rhombohedral mercury(II) selenide (space group R3m, no. 160), phosphorus incorporated on the selenium sublattice, doped at 1 in 16, biaxially strained by -1.2% in the (111) plane by r2SCAN+D3(BJ)-ATM => substitution energy 1.18 eV
tetragonal ThCr$_{2}$Si$_{2}$ (space group I4/mmm, no. 139), neutral chromium interstitial, 25-atom simulation cell, with respect to the elemental phases by SevenNet-0 (machine-learned potential) => formation enthalpy 1.85 eV
Fe2P-type dipalladium silicide by DFT (LDA) => volume 13.6 Å³/atom; vs experiment: volume = 13.94 Å³/atom (diffraction)
Au (space group Fm-3m), (111) surface, 11.7 Å film by DFT-PBE => electronic DOS in a window of about ±0.2 eV centered on the Fermi energy 0.301 states/eV per atom